{"formula": "In5Fe2Zr", "sg": "I4/mmm, #139", "xc": "PBEsol+SOC", "magnetization M [μB/atom]": 0.53}
{"formula": "C15 Os2U", "xc": "HSE06", "magnetization M [μB/atom]": 0.73}
{"formula": "Fe6GaTl", "sg": "P4/mmm", "xc": "WC", "magnetization M [μB/atom]": 1.79}
{"formula": "CrIr3", "sg": "Pm-3m", "case": "+1.5% uniaxial strain along [111]", "xc": "WC", "magnetization M [μB/atom]": 0.29}
{"formula": "Mn4Se3S", "sg": "P-43m, #215", "case": "constrained to the Mg4Se3S lattice", "xc": "LDA", "magnetization M [μB/atom]": 2.45}
{"formula": "Mn2PbCl6", "sg": "P-31m, #162", "case": "ε_[0001] = +2%, uniaxial", "xc": "vdW-DF2", "magnetization M [μB/atom]": 1.11}
{"formula": "L10 PtFe", "sg": "P4/mmm, #123", "case": "[110]–[001] shear strain: +3%", "xc": "LDA", "magnetization M [μB/atom]": 1.54, "observed": "unstrained PtFe (P4/mmm): net moment 1.7 μB/atom"}
{"formula": "LaCeMn2Al6", "sg": "Fm-3m", "xc": "PBEsol+SOC", "magnetization M [μB/atom]": 0.06}
{"formula": "Ni8Pt2Co", "sg": "C2/m, #12", "xc": "r²SCAN", "magnetization M [μB/atom]": 0.77}
{"formula": "D03-ordered AlFe3", "xc": "vdW-DF-cx", "magnetization M [μB/atom]": 1.45, "observed": "saturation moment per atom 1.3 μB"}
{"formula": "Bi2Cu4CoNi5", "sg": "Cm, #8", "xc": "GGA-PBEsol", "magnetization M [μB/atom]": 0.21}
{"formula": "Ti2FeAuCo2Al2", "sg": "P-4m2", "xc": "r²SCAN", "remark": "not the ground state; doubtful: the cell isn't fully relaxed", "magnetization M [μB/atom]": 0.25}
{"formula": "KGeVCl6", "sg": "C2, #5", "case": "FM configuration", "xc": "r²SCAN", "magnetization M [μB/atom]": 0.22}
{"formula": "VCl3", "case": "2D form", "xc": "r²SCAN", "magnetization M [μB/atom]": 0.50}
{"formula": "MnFe4Co2Ni", "sg": "I4/mmm", "xc": "rMS-RPBEl", "magnetization M [μB/atom]": 2.25}
{"formula": "GaCoFe", "sg": "I4mm, #107", "xc": "HSE06", "magnetization M [μB/atom]": 1.49}
{"formula": "CuSiO3", "sg": "R3c, #161", "xc": "r2SCAN+SOC", "magnetization M [μB/atom]": 0.20}
{"formula": "CrHf3N4", "sg": "R-3m, #166", "xc": "r²SCAN", "magnetization M [μB/atom]": 0.27}
{"formula": "FeVAs2", "sg": "Pmc21, #26", "case": "↑↓↑↓ spin order", "xc": "HSE06", "magnetization M [μB/atom]": 0.00}
{"formula": "Pt6V2B", "sg": "Fm-3m, #225", "xc": "r2SCAN+SOC", "magnetization M [μB/atom]": 0.56}
{"formula": "Mn6CAs2", "sg": "P-31m", "case": "at 10 GPa", "xc": "HSE03", "magnetization M [μB/atom]": 2.12}
{"formula": "PtFeRuV", "sg": "Pmmm, #47", "xc": "AM05", "remark": "doubtful", "magnetization M [μB/atom]": 0.47}
{"formula": "MnCoNbSi2", "sg": "I-4m2", "xc": "HSE12s", "remark": "not the ground state", "magnetization M [μB/atom]": 1.03}
{"formula": "AlCu2Ti", "sg": "P4/mmm, #123", "xc": "v2-sregTM", "magnetization M [μB/atom]": 0.21}